How well do first-principles methods describe LiGaC4N4 (P-43m)?

Lattice constant a
- calculated, GGA-PBEsol: 5.921 Å
- experiment: 5.874 Å (powder, quantitative X-ray diffraction)